Calculated properties

[PBEsol] Ge₂As₂STe₄ (Cm): volume = 26 Å³ per atom
[PBE] Mg₃La (Fm3̄m): volume = 26 Å³ per atom [observed: volume 26.16 Å³/atom (diffraction)]
[PBEsol] VW₇N₈ (P3m1), ε_[0001] = +0.75%, uniaxial: volume = 10 Å³ per atom
[PBEsol] ordered LiTa₀.₅Nb₀.₅O₃ (C2), ε_[001] = +0.5%, uniaxial: volume = 12 Å³ per atom
[LDA] HfZrSn2O8 (I-4): volume = 11 Å³ per atom
[PBE] HfPb (Pm-3m): volume = 24 Å³ per atom
[SevenNet-0 (machine-learned potential)] Be₃AlPBi₂ (P6̄m2): volume = 20 Å³ per atom
[PET-OMat-S (machine-learned potential)] ordered Ba₀.₅Sr₀.₅HfO₃ (P4/mmm), under 3 GPa: volume = 14 Å³ per atom
[PET-OMat-S (machine-learned potential)] ordered Hf₀.₅Zr₀.₅O₂ (Pmmn): volume = 11 Å³ per atom
[MACE-MPA-0 (machine-learned potential)] Ca2TiSiO6 (P4/mmm), -0.75% uniaxial strain along [001]: volume = 10 Å³ per atom [observed: unstrained Ca2TiSiO6 (Fm-3m): volume 10.17 Å³/atom (diffraction)]
[PBEsol] Pb₃ZrTi₂O₉ (Cmmm): volume = 13 Å³ per atom
[GFN1-xTB (tight binding)] Ag₃CuCl₂Br₂ (R3̄m), under 4 GPa: volume = 21 Å³ per atom
[PBE] wurtzite cadmium(II) telluride (P6₃mc): volume = 36 Å³ per atom [observed: CdTe (F-43m): volume 34.01 Å³/atom (diffraction)]
[PET-OMat-S (machine-learned potential)] Co₃Pd (P3̄m1): volume = 12 Å³ per atom
[PBE] IrRu₂ (I4/mcm): volume = 15 Å³ per atom
[PBEsol] RuPdGe (P4/nmm): volume = 15 Å³ per atom
[LDA] CsCl-type MnZn: volume = 12 Å³ per atom [observed: volume 14.47 Å³/atom (diffraction)]
[r2SCAN] AuInO₂ (R3̄m): volume = 15 Å³ per atom
[PBE] LiAg₃ (I4/mmm), +1% biaxial strain parallel to (001): volume = 17 Å³ per atom
[PET-MAD-S 1.6 (machine-learned potential)] ZrSi5N8 (I-4): volume = 11 Å³ per atom
[CHGNet 0.3.0 (machine-learned potential)] TaWTi₂N₄ (P3m1), ε_[0001] = +2.4%, uniaxial: volume = 10 Å³ per atom
[SevenNet-l3i5 (machine-learned potential)] SrCaRu2O6 (I-42m), +2% biaxial strain in the (001) plane: volume = 12 Å³ per atom
[PET-OMat-S (machine-learned potential)] In₅GaP₆ (P3m1): volume = 26 Å³ per atom
[GFN1-xTB (tight binding)] beta-trisilicon tetranitride, +1.5% biaxial strain parallel to (112̄0): volume = 12 Å³ per atom [observed: unstrained Si3N4 (P63/m): volume 10.40 Å³/atom (295 K, diffraction)]